Task: estimate the PBEsol result for CaIn2Te4 in #82.
Answer: elastic constant C13 15.93 GPa, elastic constant C33 12.15 GPa, elastic constant C44 7.96 GPa, Poisson's ratio (Hill average) 0.340, longitudinal speed of sound in a polycrystal 2.200 km/s and transverse speed of sound in a polycrystal 1.083 km/s

Q: What does PBE give for a 2D slab of SnGeSb4Te8?
A: The lattice constant a is 4.322 Å, the lattice constant b is 7.509 Å, the mean distance to the nearest neighbour is 3.021 Å, the height between the outermost atoms is 11.02 Å, the shortest distance from Sb to its first shell of neighbours is 2.988 Å and the longest distance from Sb to its first shell of neighbours is 3.253 Å.

Q: What does r2SCAN+D3(BJ)-ATM give for Sr2ZrTiO6 in #87 (+0.5% uniaxial strain along [001])?
A: The mean electronic relative permittivity is 4.845, the long-wavelength refractive index (mean over directions) is 2.201 and the birefringence (extraordinary less ordinary index) is 0.011.

Task: estimate the PBEsol result for PtCoSi2 in #26.
Answer: density of states within about 0.2 eV of the Fermi level 0.228 states/eV per atom

Q: What does LDA give for Cd4Hg2STe5 in P3m1 (-2% uniaxial strain along [0001])?
A: The energy relative to the unstrained cell is 2.272 meV/atom and the uniaxial stress, positive in tension is -1.096 GPa.

Task: estimate the PET-OMat-S (machine-learned potential) result for ilmenite-type sodium niobate in #148 (-1% uniaxial strain along [11-20]).
Answer: volume 13.5 Å³/atom
As measured, unstrained NaNbO3 (R-3) has a volume of 12.83 Å³/atom (diffraction).

Q: What does PET-MAD-S 1.6 (machine-learned potential) give for Ca2Pb3Ga3 in #115?
A: The formation energy is -0.29 eV/atom.

Q: What does r2SCAN give for Cd4SSe3 in #156?
A: The volume is 28.0 Å³/atom.

Q: What does vdW-DF-cx give for ZrHg3 in #221 (remark: doubtful)?
A: The mean Fermi velocity is 3.793 10⁵ m/s.

Q: What does LDA give for In4Se3S in #156?
A: The lowest optical phonon at the zone centre (negative if imaginary) is 21.83 cm⁻¹.

Q: What does CHGNet 0.3.0 (machine-learned potential) give for MgMnF4 in P4/mmm (remark: doubtful: the cell is unstable against strain in DFT)?
A: The shear modulus (Hill average) is 29.60 GPa, the Young's modulus (Hill average) is 79.95 GPa, the Poisson's ratio (Hill average) is 0.350, the longitudinal speed of sound in a polycrystal is 5.790 km/s, the transverse speed of sound in a polycrystal is 2.778 km/s and the elastic Debye temperature is 415.7 K.

Q: What does PBEsol give for Ga4Al2N3P3 in P3m1 (at 3 GPa)?
A: The change in volume is -2.458 %.

Q: What does LDA give for MnO2 in Pnnm?
A: The volume is 8.8 Å³/atom.
Measurements on MnO2 (P42/mnm) find a volume of 9.21 Å³/atom (diffraction).

Task: estimate the PBEsol result for tetragonal PbTiO3 in P4mm (+1.5% uniaxial strain along [110]).
Answer: theoretical smallest direct gap 1.989 eV

Q: What does r2SCAN give for Ge3TiO8 in #12?
A: The density is 5.655 g/cm³, the mean distance to the nearest neighbour is 1.892 Å, the lattice constant a is 8.915 Å, the lattice constant b is 5.815 Å, the lattice constant c is 4.461 Å and the β of the conventional cell is 90.24 °.

Q: What does PBEsol give for VTaSi2 in Cmmm?
A: The mean Fermi velocity is 5.117 10⁵ m/s.

Q: What does PBE+D3(BJ) give for demicheleite-(Cl) (bismuth sulfochloride) in #62 (-3% uniaxial strain along [010])?
A: The volume is 24.9 Å³/atom.
As measured, unstrained BiSCl (Pnma) has a volume of 25.79 Å³/atom (diffraction).

Task: estimate the rigid-ion Morse (force field) result for SrAl2SnO6 in R32 (at 12 GPa).
Answer: volume 9.9 Å³/atom

Task: estimate the PBEsol result for HfZrVN3 in #44 (+1% biaxial strain in the (001) plane).
Answer: density of states within about 0.2 eV of the Fermi level 0.465 states/eV per atom, spin polarisation near the Fermi level 20.94 %, largest spin moment on one atom 1.199 μB, energy relative to the unstrained cell 3.100 meV/atom and mean in-plane stress, positive in tension 4.821 GPa

Task: estimate the PBE result for distrontium cuprate (Sr2CuO3) in #71 (+1.5% uniaxial strain along [010]).
Answer: volume 15.0 Å³/atom
Experimentally, unstrained Sr2CuO3 (Immm) has a volume of 14.54 Å³/atom (diffraction).

Task: estimate the PBEsol result for NaMgAs in P4/nmm (at 2 GPa) (remark: doubtful).
Answer: mean electronic relative permittivity 7.989

Q: What does LDA give for LiCuAl2 in #225 (on the lattice of LiPdAl2)?
A: The density of states within about 0.2 eV of the Fermi level is 0.231 states/eV per atom and the mean Fermi velocity is 8.994 10⁵ m/s.

Task: estimate the PBE result for Co2NiSi6 in #139 (-0.8% biaxial strain in the (110) plane).
Answer: theoretical band gap 0.00 eV

Task: estimate the MACE-MPA-0 (machine-learned potential) result for yttrium niobate (YNbO4) in #65.
Answer: bulk modulus 161 GPa